Simulation summary

## CaAl2S4 (I422)
hybrid DFT (HSE06) results
computed band gap: 4.62 eV
observed: CaAl2S4 (Fddd): optical gap = 4.83 eV (at 13 K, by optical absorption, on a single crystal)

## MgSrC4 (P42/nnm)
hybrid DFT (HSE06) results
computed minimum direct band gap: 4.55 eV

## Si2H2S3 (Pnma)
r2SCAN+D3 results
position of the strongest infrared absorption line: 471 cm⁻¹
IR intensity of the strongest mode: 1353 km/mol per formula unit
volume-normalized sum of all IR mode intensities: 22.48 km/mol per Å³
strongest IR peak intensity normalized to the sum of all IR intensities: 46 %
maximum phonon frequency ω_max at the Gamma point (no NAC): 2277 cm⁻¹

## Hf26N35 (C2/m)
DFT (r2SCAN) results
volume: 13.2 Å^3/atom

## Ni3Pr (R-3m)
DFT (r2SCAN) results
remark: 4f moments left out; the magnetic order is undecided
largest local moment: 0.36 Bohr magnetons
magnetization: 0.10 T
absolute value of the spin polarization at EF: 39 %
energy by which FM order is favored over the best competing order: 1 meV per magnetic atom
observed: saturation moment per atom = 0.393 μB (probably not fully saturated)

## TiLiSiO4 (Pnma), (121) slab
DFT (r2SCAN) results
surface formation energy: 1.15 J/m2

## Ta24Li5Se49 (Cm)
r2SCAN+rVV10 results
ρ: 8.00 g/cm^3
E_hull (compound itself excluded from the hull): 22 meV per atom
cohesive energy: 5.35 eV/atom
electronic DOS g(EF): 0.36 per eV per atom

## Al2CuCa2Si3 (P3m1)
DFT (r2SCAN) results
ρ: 2.82 g/cm^3
E_hull (compound itself excluded from the hull): 80 meV per atom
cohesive energy: 4.03 eV/atom
electronic DOS g(EF): 0.32 per eV per atom

## Zr6Bi6LiS19Cl5 (Pmn21), without spin polarization
r2SCAN+rVV10 results
ρ: 4.73 g/cm^3
cohesive energy: 4.44 eV/atom

## HfCuF7 (P21)
r2SCAN+rVV10 results
heat of formation: -2.99 eV/atom

## Be4GeS6 (I-42d), (110) slab
DFT (r2SCAN) results
valence band maximum below the vacuum level: 6.48 eV

## MnZnN2 (P3m1)
DFT (r2SCAN) results
ρ: 6.23 g/cm^3
E_hull (compound itself excluded from the hull): 22 meV per atom
cohesive energy: 3.85 eV/atom

## Sr4PdSe3 (Pm-3m)
r2SCAN+rVV10 results
bulk modulus: 45 GPa

## RuSmGe (P4/nmm)
DFT (r2SCAN) results
remark: 4f moments left out
total magnetic moment per atom: 0.00 μ_B/atom

## AlFe11Y (P4/nmm)
DFT (r2SCAN) results
heat of formation: -0.04 eV/atom

## C3F4 (Pbcn), (210) slab
r2SCAN+rVV10 results
surface formation energy: 0.17 J/m2

## Sr2InSbO6 (P21/c)
DFT (r2SCAN) results
G-modulus: 76 GPa
Young modulus: 195 GPa

## AlAgCs2F6 (Fm-3m)
hybrid DFT (HSE06) results
computed band gap: 5.72 eV

## In3SbTe2 (P3m1)
r2SCAN+rVV10 results
heat of formation: -0.33 eV/atom

## Cs2HfI6 (Fm-3m), (111) surface, against: water
band alignment in G0W0 (on r2SCAN's bands) results
remark: about 0.5 eV more on a face of like energy
G0W0 driving force for oxygen evolution at pH 7: 1.81 eV

## BiTlLi4O6 (P2/c)
DFT (r2SCAN) results
ρ: 6.90 g/cm^3
E_hull (compound itself excluded from the hull): 31 meV per atom
cohesive energy: 3.82 eV/atom

## K3NaZn12O14 (Pm), Li on Zn's site
derived from HSE06, and from the study of a defect (r2SCAN+rVV10, against HSE06's band edges, with one trapped carrier's self-interaction removed) results
distance from the dopant's acceptor transition level to the nearer of the VBM and CBM: 0.56 eV

## Nb2Sb3S4 (P21/m)
r2SCAN+D3 results
heat of formation: -0.80 eV/atom

## InSb3O14P2 (C2/m)
r2SCAN+rVV10 results
heat of formation: -1.80 eV/atom